In7As4Sb3 (R3), Ge substituting for As (site 2 of 2), 1 in 8 by PBEsol -> computed occupied-unoccupied gap 0.000 eV
Ga3HfRh4 (P4/mmm, no. 123), v_{Ga}^0 (site 3 of 3), 32-atom supercell by HSEsol -> electronic DOS in a window of about ±0.4 eV centered on the Fermi energy 0.221 states/eV per atom
Mg5In4Ga (P4/mmm), neutral Ga vacancy, 40-atom cell, from the pure elements by SOGGA (remark: doubtful: it includes the strain energy of another functional's geometry) -> E_form 0.91 eV
Ca3Cu3Zn8 (C2/m), neutral Cu vacancy (4-fold site), 28-atom cell, from the pure elements by SevenNet-0 (machine-learned potential) -> E_form 0.44 eV
Al7P5As2 (R3m), neutral As vacancy (site 2 of 2), 56-atom cell by HSE06 -> computed occupied-unoccupied gap 0.000 eV
N2RbV (Fd-3m, no. 227) by vdW-DF3-opt1 -> Voigt–Reuss–Hill shear modulus 37.52 GPa, Hill Young's modulus E_H 101.4 GPa, second-order elastic constant C11 143.7 GPa, second-order elastic constant C12 97.87 GPa
Mn (Pm-3n, no. 223) by r²SCAN -> cell volume per atom 10.5 A^3/atom; vs expt.: Mn (I-43m): volume = 12.20 Å³/atom (diffraction)
SnInS2Br (P21/m) by r²SCAN+rVV10 -> average layer-to-layer distance 6.342 Å
Fe4Ni7Pd (P-1, no. 2), (001) surface, 18.4 Å thick by HSE06 -> net spin moment 1.59 μB per atom
HOSeY (P2_1/m, no. 11), (010) surface, 9.9 Å thick by PBEsol -> E_vac − E_CBM 2.46 eV
Hf2Mg3N6Zr (C2/m, no. 12) by PBEsol -> Voigt–Reuss–Hill shear modulus 138.4 GPa, Hill Young's modulus E_H 335.5 GPa, mixing energy relative to MgHfN2 and MgZrN2 in the R-3m structure 0.966 meV/atom, polycrystalline Poisson's ratio ν (Hill average) 0.212, isotropic aggregate V_P 7.096 km s⁻¹, v_t (polycrystal) 4.289 km s⁻¹
AlClS (P3m1, no. 156) by r²SCAN+D3(BJ) -> computed band-gap energy 4.24 eV
Hf2ScZn9 (C2/m, no. 12), Cd_{Zn} (site 2 of 3), 1 out of 27 by r²SCAN -> electronic DOS in a window of about ±0.4 eV centered on the Fermi energy 0.582 states/eV per atom
CI2Y2 (R-3m, no. 166), 2D sheet, 1 ML by r²SCAN+D3(BJ) -> hole effective mass m_h* harmonically averaged over directions 0.379 m₀
S3Ti, S_{Ti}^0 in a sheet, 32-atom supercell by PBEsol (remark: doubtful) -> E_vac − E_CBM 4.93 eV
Al3Ca2Rh (P6_3/mmc, no. 194), (10-10) surface, 4.8 Å thick by HSE12s -> electron work function 2.95 eV
SnGe4Si (Pm), In substituting for Sn (next to 3 Ge and 1 Si), 1 in 4 by PET-MAD-S 1.6 (machine-learned potential) -> energy of substitution 0.10 eV
ScZrRu2 (Fm-3m), neutral Zr vacancy, 32-atom cell by OFR2 -> electronic DOS in a window of about ±0.4 eV centered on the Fermi energy 0.714 states/eV per atom
Ge2HgS2 (R-3m, no. 166) by r²SCAN -> a-axis length 3.600 Å, lattice parameter c 32.37 Å
Cu4Zn4Al (I4/mmm), (110) surface, 11.0 Å film by PBEsol (remark: doubtful) -> electronic DOS in a window of about ±0.2 eV centered on the Fermi energy 0.268 states/eV per atom
RuSn3Y (I4mm, no. 107), (100) surface, 9.3 Å thick by r²SCAN (remark: doubtful: the cells may differ in a second way, such as a distortion that only some of them made, so their differences needn't come from the stated change) -> surface formation energy 0.73 J/m^2
CoHf5Ru4 (P4/mmm, no. 123) by PBEsol -> electronic DOS in a window of about ±0.2 eV centered on the Fermi energy 0.412 states/eV per atom, Voigt–Reuss–Hill shear modulus 93.71 GPa, Hill Young's modulus E_H 244.2 GPa, second-order elastic constant C11 371.9 GPa, second-order elastic constant C12 124.9 GPa, second-order elastic constant C13 123.2 GPa
AlGa5Sn (P4/mmm, no. 123), Cd_{Sn}, 1 out of 4 by PET-MAD-S 1.6 (machine-learned potential) -> energy of substitution -0.21 eV
Hf3NiPdSi3 (Amm2, no. 38), v_{Hf}^0 (next to 6 Hf, 4 Ni and 5 Si), 48 atoms per supercell, pure elements as reference by TM (remark: doubtful: it includes the strain energy of another functional's geometry) -> E_form 4.43 eV